DFT results

1. RhPd3Bi8 in R-3, No. 148: r2SCAN+rVV10 mean atomic volume 25.2 Å3/atom
2. RbSrB3O6 in C2221: r²SCAN mean atomic volume 16.5 Å3/atom
3. Ga4SnGeS2 in I-4, No. 82: r²SCAN mean atomic volume 23.6 Å3/atom
4. Hf2NbC2N in Immm: r²SCAN mean atomic volume 11.8 Å3/atom
5. Sc2Zr6C7 in Fm-3m, No. 225: r²SCAN mean atomic volume 13.8 Å3/atom
6. CaMgMo6S8 in P1, No. 1: r2SCAN+rVV10 mean atomic volume 18.5 Å3/atom
7. ReIrSi2 in P2_1, No. 4: r²SCAN mean atomic volume 13.7 Å3/atom
8. ZnAl6As4Se4 in I-42m: r2SCAN+rVV10 mean atomic volume 23.2 Å3/atom
9. Ti3Si4Se in I-4m2, No. 119: r²SCAN mean atomic volume 15.2 Å3/atom
10. Hf10SnO21 in P-1, No. 2: r²SCAN mean atomic volume 12.1 Å3/atom
11. Tl3ZnCl5 in I4/mcm, No. 140: r2SCAN+rVV10 mean atomic volume 27.2 Å3/atom
12. La7YO12 in C2/c, No. 15: HSE06 mean atomic volume 17.8 Å3/atom
13. Y5Bi18IrO36 in P-3: r²SCAN mean atomic volume 17.0 Å3/atom
14. AlSF in P42/mmc: r²SCAN mean atomic volume 14.1 Å3/atom
15. PtTa16Mo7O48 in Cm, No. 8: r2SCAN+U mean atomic volume 11.9 Å3/atom
16. NiHf8Si4Te8 in R-3m, No. 166: r²SCAN mean atomic volume 24.1 Å3/atom
17. La3CAs in Pnma, No. 62: r²SCAN mean atomic volume 25.1 Å3/atom
18. MoCd8As15 in P1, No. 1: r2SCAN+rVV10 mean atomic volume 24.6 Å3/atom
19. MoO3 in P2_12_12_1, No. 19: r²SCAN mean atomic volume 17.1 Å3/atom [measured: MoO3 (Pnma): volume 12.68 Å³/atom (diffraction)]
20. ZnGeN2 in P-4m2: r²SCAN mean atomic volume 11.3 Å3/atom [measured: ZnGeN2 (Pna21): volume 11.40 Å³/atom (diffraction)]
21. SnO2 in Pbcn, No. 60: r²SCAN mean atomic volume 12.0 Å3/atom [measured: SnO2 (P42/mnm): volume 11.92 Å³/atom (diffraction)]
22. Sr2Ru3O8 in C2/m: r2SCAN+rVV10 mean atomic volume 13.7 Å3/atom
23. Zr13N15 in P-1, No. 2: r²SCAN mean atomic volume 12.7 Å3/atom
24. PbLa2O4 in R-3m, No. 166: r²SCAN mean atomic volume 16.9 Å3/atom